Q: What does r²SCAN give for RbCrF3 (P3121)?
A: The magnetic moment per atom is 0.80 Bohr magnetons per atom.

Task: estimate the HSE06 result for caesium hexafluorohafnate (Cs2HfF6) (Fm-3m).
Answer: volume per atom 23.2 Å3/atom
Experimentally, Cs2HfF6 (P-3m1) has a volume of 19.65 Å³/atom (diffraction).

Task: estimate the HSE06 result for SiAs (P2/m).
Answer: computed energy gap 1.97 eV
In experiments on SiAs (C2/m), the band gap is 1.45 eV (powder, diffuse reflectance).

Q: What does r²SCAN give for Lu2YHg3 (P-3m1)?
A: The modulus of elasticity in shear is 32 GPa and the modulus of elasticity is 84 GPa.

Task: estimate the r2SCAN+U result for ZnMnCl4 (Fdd2).
Answer: volume per atom 21.7 Å3/atom

Task: estimate the r²SCAN result for YIrSbO (P4/nmm).
Answer: magnetic moment per atom 0.00 Bohr magnetons per atom

Q: What does r2SCAN+rVV10 give for CsBaBi (P-62m)?
A: The calculated density is 5.47 g/cm³, the ΔE vs. competing phases is 88 meV per atom and the E_coh is 2.70 eV per atom.

Q: What does r²SCAN give for MnRhPdAs (P4/nmm)?
A: The E_form is -0.37 eV per atom.